Crystal; Space group; System; Theory; Remark; Highest Γ-point phonon frequency [cm-1]; expt.
Ti3VC4; Pm-3m; -; SevenNet-0 (machine-learned potential); without LO-TO splitting; 606; -
Sn2S2SeTe; P3m1, no. 156; -; rVV10; without LO-TO splitting; 283; -
TiMo; Cmmm, no. 65; shear strain of +3.6% between the [100] and [010] directions; PBEsol; without LO-TO splitting; 238; -
NaLiNb2O6; R3, no. 146; at a pressure of 3 GPa; PBEsol; without LO-TO splitting; 905; -
zinc-blende MgTe; -; -; PET-OMat-S+D3(BJ) (machine-learned potential); without LO-TO splitting; 240; MgTe (phase not stated): zone-centre TO phonon = 235 cm⁻¹ (300 K, Raman spectroscopy)
C11b NbSi2; I4/mmm, no. 139; -; PBE; without LO-TO splitting; 323; -
SrBaHf2O6; Fm-3m, no. 225; -; PBEsol; without LO-TO splitting; 846; -
K4MoPtF12; R-3m, no. 166; -; PET-OMat-S (machine-learned potential); without LO-TO splitting; 593; -
cubic NbC; -; +1.5% isotropic strain within the (001) plane; MEAM (force field); without LO-TO splitting; 560; unstrained NbC (Fm-3m): zone-centre TO phonon = 17 THz (zone-centre optical mode, TO and LO not distinguished)
MoRh; R-3m, no. 166; -; PBE; without LO-TO splitting; 182; -
HgZn4S5; R3m, no. 160; -; PET-OMat-S (machine-learned potential); without LO-TO splitting; 327; -
SrLaGaO4; I4mm; -; PBEsol; without LO-TO splitting; 649; SrLaGaO4 (alloy, I4/mmm): highest zone-centre phonon = 663.2 cm⁻¹ (300 K, infrared reflectance fit)
Bi2FeAlO6; I4/m, no. 87; -; MACE-MPA-0 (machine-learned potential); without LO-TO splitting; 571; -
InBSbAs; R3m, no. 160; -; PBE; without LO-TO splitting; 676; -
Zr2Ga6C; Fm-3m, no. 225; -; PET-OMat-S (machine-learned potential); without LO-TO splitting; 238; -
CaCd2As2; P-3m1, no. 164; +1.5% isotropic strain within the (0001) plane; PBE; without LO-TO splitting; 174; -
In2GaAlSb4; Pmm2, no. 25; -; PBEsol; without LO-TO splitting; 299; -
NbFe3; Fm-3m, no. 225; -; SevenNet-l3i5 (machine-learned potential); without LO-TO splitting; 253; -
CoGe; P213; on the lattice of CoSi; PET-OMat-S (machine-learned potential); without LO-TO splitting; 354; -
Al3P2As; P3m1, no. 156; -; r2SCAN+D3(BJ)-ATM; without LO-TO splitting; 449; -
Ag2SiO3; Cmcm, no. 63; -; PBE; without LO-TO splitting; 1039; -
NaZn2; P6/mmm, no. 191; -; revPBE; without LO-TO splitting; 246; -
HP3-SiS2; -; +1.5% isotropic strain within the (001) plane; PBE+D3(BJ); without LO-TO splitting; 549; unstrained SiS2 (bulk chain structure of edge-sharing tetrahedra, Ibam): highest zone-centre phonon = 630 cm⁻¹ (Raman)
InNiO3; P4mm, no. 99; -; PET-OMat-S (machine-learned potential); "not the ground state; without LO-TO splitting"; 672; -